DFT results

We ran DFT (PBEsol) on tetragonal BaCo$_2$Si$_2$ in I4/mmm and found that its bulk modulus K is 78 GPa.
We ran DFT-LDA on tetragonal MgCdHg$_2$Se$_4$ in I$\bar{4}$2m (+1.6% uniaxial strain along [100]) and found that its lowest optical phonon frequency at Γ (imaginary shown as negative) is 16.18 cm⁻¹.
Experiment gives Li5NBr2 (Immm) a = 6.024, b = 11.796, c = 3.907 Å (powder X-ray diffraction, on the paper's own axes). When orthorhombic Li$_5$NBr$_2$ in Immm is calculated with HSE06 hybrid DFT, the a-axis length is 3.881 Å, the length of lattice vector b is 6.019 Å, the c-axis lattice parameter is 11.74 Å, the ρ is 2.526 g cm⁻³, the average nearest-neighbor distance is 2.099 Å and the distance from bromine to the closest atom in its first coordination shell is 2.669 Å.
We ran DFT (PBEsol) on hexagonal Be$_5$Ti in P6/mmm and found that its density of states within about 0.2 eV of the Fermi energy is 0.321 states/eV per atom, its modulus of rigidity (Hill average) is 136.9 GPa, its aggregate Young's modulus Y (VRH) is 303.9 GPa, its c$_{11}$ is 289.2 GPa, its c$_{12}$ is 64.17 GPa and its c$_{13}$ is 39.85 GPa.
We ran r2SCAN meta-GGA on ZrNiCuAl in P-6m2 and found that its formation enthalpy is -0.52 eV/atom.
When trigonal MgCd$_2$Se$_3$ in P3m1 is calculated with GW (G₀W₀@r²SCAN), the computed minimum direct band gap is 2.062 eV.
When monoclinic ZrSnO$_4$ in C2/c is calculated with HSE06 hybrid DFT, the computed band gap is 5.09 eV.
When tetragonal Ag$_2$CdSiTe$_4$ in I$\bar{4}$2m (on the lattice of Ag2CdGeTe4) is calculated with r2SCAN meta-GGA, the lowest optical phonon frequency at Γ (imaginary shown as negative) is 30.76 cm⁻¹.
When rhombohedral TiZn$_3$Ga$_3$ in R$\bar{3}$m is calculated with HSEsol, the density of states within about 0.2 eV of the Fermi energy is 0.233 states/eV per atom.
When trigonal Cd$_3$Hg$_3$Se$_5$Te in P3m1 is calculated with N12, the computed band gap is 0.00 eV.
When trigonal Ga$_2$Al$_2$N$_3$P in P3m1 (on the lattice of In2Al2N3P) is calculated with HSE06 hybrid DFT, the lowest optical phonon frequency at Γ (imaginary shown as negative) is 86.56 cm⁻¹.
We ran MACE-MPA-0 (machine-learned potential) on rhombohedral CdZnSn$_2$O$_6$ in R3 (on the lattice of CoZnSn2O6) and found that its lowest optical phonon frequency at Γ (imaginary shown as negative) is 116.7 cm⁻¹.
We ran r2SCAN meta-GGA on orthorhombic IrSi$_2$ in Pnnm and found that its cell volume per atom is 15.6 Å^3/atom.
When trigonal BaCo$_2$F$_6$ in P$\bar{3}$1m (+2.4% uniaxial strain along [11-20], other dimensions held) is calculated with HSE06 hybrid DFT, the lowest optical phonon frequency at Γ (imaginary shown as negative) is 85.85 cm⁻¹.
When triclinic MnAl$_2$S$_2$Se$_2$ in P1 is calculated with LDA+U, the net magnetic moment μ is 0.71 Bohr magnetons per atom.
When cubic Cr$_3$Al in Fm$\bar{3}$m (on the lattice of Co3Al) is calculated with SevenNet-l3i5 (machine-learned potential) (remark: without LO-TO splitting), the ω$_{max}$(Γ) is 377 cm⁻¹.